Formula & Symmetry & System & Functional & Remark & Result & observed \\
\hline
ZnSiPAs & R3m & lithium-on-zinc substitution, 1/7 substitution & PET-OMat-S (machine-learned potential) & doubtful: it includes the strain energy of another functional's geometry & substitution energy -0.2 eV & - \\
Mo2Au & P-3m1 & - & EAM (force field) & doubtful: the cell and its end members may not have kept one structure & energy of mixing from Mo and Au in the Im-3m structure 223.4 meV/atom & - \\
Ti3CrN4 & P4/mmm & phosphorus-on-nitrogen substitution (next to 1 Cr and 5 Ti), 1/16 substitution & r2SCAN meta-GGA & - & lattice constant a 3.035 Å; lattice constant c 8.500 Å; mean distance from the doped site to its 6 nearest neighbours 2.282 Å; change in volume per atom 4.049 % & - \\
La2YScO6 & Cm & - & DFT (PBE) & doubtful: it includes the strain energy of another functional's geometry & energy of mixing from LaYO3 and LaScO3 in the C2/m structure 45.28 meV/atom & - \\
rock-salt sodium bromide & - & (001) surface, 6.0 Å thick film & DFT (PBE) & - & ionization potential 6.5 eV & - \\
Si15Sb & F-43m & - & r2SCAN meta-GGA & - & lattice constant a 10.99 Å & - \\
molybdenum monophosphide & P63/mmc & - & PET-OMAD-S (machine-learned potential) & - & volume 14 Å³ per atom & MoP (P-6m2): volume = 14.35 Å³/atom (diffraction) \\
RhCuAl4 & I422 & (100) surface, 6.0 Å film & DFT (PBEsol) & doubtful & density of states within about 0.2 eV of the Fermi level 0.441 states/eV per atom & - \\
MAX-phase Ta2GaC & - & (11-20) surface, 4.6 Å thick film & DFT (PBEsol) & - & work function 3.9 eV & - \\
LiAuAsCl & Pmmn & (010) surface, 7.1 Å thick film & PBE+D3(BJ) & - & work function 4.7 eV & - \\
Nb2Cd3P4 & P-43m & magnesium-on-cadmium substitution, 1/12 substitution & r2SCAN meta-GGA & - & lattice constant a 5.833 Å; mean distance from the doped site to its 4 nearest neighbours 2.496 Å; change in volume per atom -0.282 % & - \\
Cu3Al & P21/m & (010) surface, 5.4 Å thick film & r2SCAN meta-GGA & doubtful & density of states within about 0.2 eV of the Fermi level 0.299 states/eV per atom & - \\
tetragonal silicon(IV) sulfide & - & - & DFT (PBE) & doubtful: it includes the strain energy of another functional's geometry & formation energy -0.6 eV per atom & SiS2 (Ibam): formation enthalpy = -250.6 kJ/mol (298 K) \\
Sc3In2N5 & R-3m & silicon-on-indium substitution, 1/6 substitution & DFT (PBEsol) & doubtful & net spin moment of the cell 0.355 μB; largest spin moment on one atom 0.041 μB & - \\
delta-Al3Ni2 & - & - & DFT-LDA & - & density of states within about 0.4 eV of the Fermi level 0.271 states/eV per atom & - \\
aluminum(III) oxide & - & (0001)-oriented slab, thickness ~9 Å, Sc replacing the outermost Al atoms & DFT (PBEsol) & - & electron affinity 1.0 eV & - \\
CdSbSe3 & - & neutral selenium monovacancy in a sheet, 30-atom supercell & DFT-LDA & doubtful & ionization potential 5.6 eV & - \\
rutile-type silicon(IV) oxide & - & (110) surface, 9.0 Å thick film & DFT (PBE) & - & computed smallest direct gap 3.568 eV & bulk SiO2 (P42/mnm): optical gap = 8.75 eV (single crystal, 290 K, optical absorption threshold) \\
In2GaPAs2 & Cm & (010) surface, 8.3 Å thick film & RPBE & doubtful: it includes the strain energy of another functional's geometry & surface energy 0.4 J/m² & - \\
SnSSe & C2/m & two-dimensional (2D) nanosheet, 2 layers thick & PBE0@PBE & - & ionization potential 7.1 eV & - \\
WMoO4 & Cm & two-dimensional (2D) nanosheet, 1 ML & r2SCAN meta-GGA & doubtful: it includes the strain energy of another functional's geometry & formation energy -2.0 eV per atom & - \\
Cu6Zn & R-3m & - & PET-MAD-S 1.6 (machine-learned potential) & - & bulk modulus 128 GPa & - \\
Pt6SiGe2 & P-6 & - & PET-OMAD-S (machine-learned potential) & - & elastic Debye temperature 196.9 K & - \\
MnP-type PdSi & Pnma & - & DFT (PBEsol) & - & lattice constant a 5.551 Å; lattice constant b 3.456 Å; lattice constant c 6.085 Å; density 7.653 g/cm³; mean distance to the nearest neighbour 2.432 Å; shortest distance between two atoms 2.432 Å & a = 5.599, b = 3.381, c = 6.133 Å (diffraction, on the paper's own axes), density = 7.69 g/cm³ \\
InAl2Sb3 & Imm2 & (100) surface, 8.9 Å film & PET-OMat-S (machine-learned potential) & - & surface energy 0.5 J/m² & - \\
copper manganese antimonide & F-43m & bismuth-on-antimony substitution, 1/8 substitution & r2SCAN meta-GGA & not the ground state & density of states within about 0.4 eV of the Fermi level 0.310 states/eV per atom; spin polarisation near the Fermi level -3.70 %; net spin moment of the cell 37.82 μB; largest spin moment on one atom 4.257 μB & - \\
Ba2SnTiO6 & P4mm & - & DFT (PBE) & - & volume 14 Å³ per atom & - \\
TiFeSb & F-43m & (110) surface, 4.2 Å film & DFT (PBEsol) & - & net magnetic moment 0.3 μB per atom & - \\
GeSb2Se4 & - & neutral Ge-on-Sb antisite (site 2 of 2) in a sheet, 28-atom cell & DFT-LDA & doubtful & net spin moment of the cell 0.000 μB; largest spin moment on one atom 0.000 μB & - \\
ZrTi2VC4 & Pmmm & - & revTPSS & - & density of states within about 0.4 eV of the Fermi level 0.314 states/eV per atom & - \\
rock-salt calcium monoselenide & Fm-3m & (110) surface, 12.5 Å thick film & DFT (PBEsol) & - & ionization potential 4.4 eV & - \\
ScNbCo2Sb2 & R3m & (11-20) surface, 4.2 Å thick film & DFT-LDA & - & electron affinity 4.1 eV & - \\